In the lab, CdSe (P63mc) shows a shear modulus of 15.3 GPa, a Young's modulus of 42.17 GPa (polycrystal, 295 K, from pulse-echo speeds of sound), a C11 of 74.1 GPa (hexagonal, single crystal, 298 K), a C12 of 45.2 GPa and a C13 of 39.3 GPa (hexagonal, point group 6mm, single crystal). Within revPBE+D3(BJ), hexagonal CdSe is found to have a G_H of 10.09 GPa, a Young's modulus E in the Hill approximation of 28.43 GPa, an elastic modulus C11 of 65.62 GPa, an elastic modulus C12 of 49.17 GPa and an elastic modulus C13 of 40.90 GPa.
Within PBE, orthorhombic La4O2S2Se3 (Amm2, No. 38) (at 1 GPa) is found to have an atomic volume of 25.2 Å³/atom.
Within MACE-MPA-0 (machine-learned potential), Si5Ge3 (P-43m) (+2.4% biaxial strain in the (111) plane, other dimensions held) is found to have a strain energy E_s of 13.64 meV/atom and a half-trace of the in-plane stress tensor (compression negative) of 4.011 GPa.
A 2D form of ordered As2S1.5Se1.5 (lattice parameters set to Sb4S3Se3 values) was studied in HSE06@PBE, where its calculated lowest direct bandgap equals 1.072 eV.